Calculated properties

## WMo3Se4S4 in P3m1
r2SCAN and r2SCAN+rVV10 results
max. polar LO freq.: 462 cm-1

## TiCuBaS3 in Cmcm
r²SCAN results
RMS atomic displacement (Ti, a axis, 298 K): 0.089 Å
rms displacement of Ti along the b axis at 298 K: 0.092 Å
√⟨u_c²⟩ of Ti at 298 K: 0.088 Å
RMS atomic displacement (S, a axis, 298 K): 0.085 Å
rms displacement of S along the b axis at 298 K: 0.087 Å
√⟨u_c²⟩ of S at 298 K: 0.081 Å

## Ta3SBr7 in Cm
r2SCAN+rVV10 and r2SCAN results
square of the largest thickness-shear coupling factor k: 1.9 %
thin-film piezo coefficient e31f (max.): 0.16 C/m2
highest figure of merit for piezoelectric energy harvesting: 0.38 GPa

## β-BeI2
r2SCAN+rVV10 results
average volume per atom: 33 Å^3/atom
experiment: volume = 33.01 Å³/atom (diffraction)

## Zn2Sr2As3 in C2/m
r²SCAN results
avg. on-site spring constant k of Sr: 73 N/m
avg. on-site spring constant k of Zn: 71 N/m
avg. on-site spring constant k of As: 108 N/m

## Sc4Cu3Ba3O12 in I4/mcm, 600 K
r²SCAN results
force from third-order IFCs as % of that from second-order IFCs at classical thermal displacements: 22
four-phonon percentage of the total scattering rate of heat-carrying phonons: 19
coherences' conductivity κC as a percentage of total lattice thermal conductivity: 47

## Ga2CaO4 in Ama2
r²SCAN results
average high-frequency dielectric constant ε∞: 3.20

## CrZnKF6 in P-31c
r2SCAN+U results
vibrational Helmholtz free energy at 50 K: 50 meV per atom
vibrational Helmholtz free energy at 100 K: 48 meV per atom
vibrational Helmholtz free energy at 200 K: 35 meV per atom
vibrational Helmholtz free energy at 298 K: 13 meV per atom
vibrational Helmholtz free energy at 600 K: -94 meV per atom
vibrational Helmholtz free energy at 1000 K: -292 meV per atom

## CsB3H8 in Cmcm
r²SCAN results
max. phonon frequency: 2567 cm-1
highest zone-center longitudinal optical phonon frequency: 2567 cm-1
DOS-weighted average phonon frequency ωav: 1043 cm-1
Debye temp. (from avg. phonon frequency): 2001 K
widest gap in the phonon density of states: 799 cm-1
vibrational zero-point energy: 194.0 meV per atom

## cubic spinel Zn2GeO4
r²SCAN results
formation energy: -1.7 eV per atom

## NH4AgWS4 in I-4
r2SCAN+rVV10 results
distance between the nearest nitrogen and hydrogen atoms: 1.03 Å
distance between the nearest tungsten and sulfur atoms: 2.21 Å
distance between the nearest silver and sulfur atoms: 2.53 Å

## Ti2Mg3O7 in Cmc21
r²SCAN results
frequency of the strongest Raman-active phonon: 220 cm-1
percentage of the total Raman spectral area in the strongest line: 12
Raman scattering efficiency S of the strongest mode: 320 ×10⁻⁹ per cm per sr
total Raman scattering efficiency: 2800 ×10⁻⁹ per cm per sr
average high-frequency dielectric constant ε∞: 4.68

## LiNbO3-type SnZnO3, 600 K
r²SCAN results
κL,a: 3.7 W/m-K
phonon thermal conductivity along b: 3.7 W/m-K
lattice thermal conductivity κl in the c direction: 4.1 W/m-K

## PdCaF6 in R-3
r²SCAN results
gravimetric heat capacity at constant volume (298 K): 0.628 kJ/(kg K)

## AlIn2F9 in P321
r²SCAN results
remark: signs depend on the cell's orientation
d11 coefficient for second-harmonic generation: -0.08 pm/V

## CuYSrTeS2 in Cmcm, n-type conduction
r2SCAN+SOC results
remark: The undoped crystal's own electrons and holes change the coefficient by 10 μV/K or more up to 10¹⁸ per cm³ at 900 K, and the second set's often at heavier doping and lower temperature too. Those values hang on the gap, and on giving electrons and holes the same relaxation time. r2SCAN usually makes a gap too narrow. HSE06 gives these bands a gap of 1.42 eV
largest ratio of power factor to scattering time at 300 K: 5.2 ×10¹⁰ W/(m K² s)
largest ratio of power factor to scattering time at 600 K: 14 ×10¹⁰ W/(m K² s)
largest ratio of power factor to scattering time at 900 K: 24 ×10¹⁰ W/(m K² s)

## TlTmSe2 in R-3m, at 600 K
r2SCAN+rVV10 results
phonon frequency below which 50% of the heat is carried: 37 cm-1
phonon frequency below which 90% of the heat is carried: 144 cm-1

## chalcopyrite MgGeAs2
r²SCAN results
remark: signs depend on the cell's orientation
r63 (electronic contribution): -5.38 pm/V
r41 (electronic contribution): -4.91 pm/V

## Ba10(PO4)6S in P-3
HSE results
high-frequency dielectric constant: 2.89
index of refraction: 1.70
refractive index anisotropy (Δn): 0.009
sub-bandgap reflectance: 0.067
clamped-ion polarisability: 64.5 Å³ per formula unit

## hexagonal VB2
r²SCAN results
ħω_p,a: 5.8 eV
plasma energy along the c axis: 6.8 eV

## BiAlAsO6 in P-31c
r2SCAN+SOC results
remark: The undoped crystal's own electrons and holes change the coefficient by 10 μV/K or more up to 10²¹ per cm³ at 300 K, up to 10²¹ at 600 K and up to 10²¹ at 900 K, and the second set's often at heavier doping and lower temperature too. Those values hang on the overlap, and on giving electrons and holes the same relaxation time. r2SCAN can close a real gap. HSE06 gives these bands no gap
intrinsic thermopower at 300 K with a scattering rate proportional to the density of states: 4 μV/K
intrinsic thermopower at 600 K with a scattering rate proportional to the density of states: 12 μV/K
intrinsic thermopower at 900 K with a scattering rate proportional to the density of states: 27 μV/K

## SmMoO4F in P21/c, at 600 K
r²SCAN results
single-grain lattice thermal conductivity κl (a axis, 100 nm grain): 1.1 W/m-K
κL along b in a single 100 nm grain: 1.0 W/m-K
lattice contribution to the thermal conductivity along c within one grain of size 100 nm: 1.3 W/m-K

## Al4SrSb2O12 in I4/m, valence-band holes
HSE06+SOC results
900 K Seebeck coefficient when doped to 1e+18 carriers per cubic centimeter: 700 μV/K
900 K Seebeck coefficient when doped to 1e+19 carriers per cubic centimeter: 502 μV/K
900 K Seebeck coefficient when doped to 1e+20 carriers per cubic centimeter: 305 μV/K
900 K Seebeck coefficient when doped to 1e+21 carriers per cubic centimeter: 122 μV/K

## BS2F3 in C2/c, holes
HSE06+SOC results
900 K Seebeck coefficient when doped to 1e+18 carriers per cubic centimeter: 787 μV/K
900 K Seebeck coefficient when doped to 1e+19 carriers per cubic centimeter: 589 μV/K
900 K Seebeck coefficient when doped to 1e+20 carriers per cubic centimeter: 391 μV/K
900 K Seebeck coefficient when doped to 1e+21 carriers per cubic centimeter: 194 μV/K